When Ge2S2SeTe (P3m1, no. 156) is calculated with PBE+D3(BJ), the V/N is 22 A^3/atom.
When LiNaNb2S6 (R32, no. 155) is calculated with MACE-MPA-0 (machine-learned potential), the V/N is 21 A^3/atom.
We ran DFT-PBE on F7K2Mn2Rb (I4/mmm, no. 139) (remark: not the ground state) and found that its V/N is 17 A^3/atom.
When Mg2SSe (P3m1, no. 156) is calculated with LAK, the V/N is 25 A^3/atom.
We ran optB88-vdW on Cd3HgTe4 (Pm, no. 6) and found that its V/N is 37 A^3/atom.
When Co4Pd3Ni (Amm2) is calculated with PET-OMat-S (machine-learned potential), the V/N is 13 A^3/atom.
As measured, MnO4Sr2 (I4/mmm) has a volume of 12.80 Å³/atom (diffraction). We ran SevenNet-0 (machine-learned potential) on MnO4Sr2 (I4/mmm, no. 139) (remark: not the ground state) and found that its V/N is 13 A^3/atom.
When ClK4P (P-6m2, no. 187) is calculated with PET-MAD-S 1.6 (machine-learned potential), the V/N is 31 A^3/atom.
When PbSiC2 (Pmm2) is calculated with DFT (LDA), the V/N is 15 A^3/atom.
We ran DFT-PBE on MnVO3 (R-3) (at 1.5 GPa) and found that its V/N is 10 A^3/atom.
We ran PET-OMat-S (machine-learned potential) on MoN4Nb2Zr (P2/m, no. 10) and found that its V/N is 11 A^3/atom.
When Si2GeSn (P-4m2) (-1% biaxial strain in the (001) plane) is calculated with PET-MAD-S 1.6 (machine-learned potential), the V/N is 24 A^3/atom.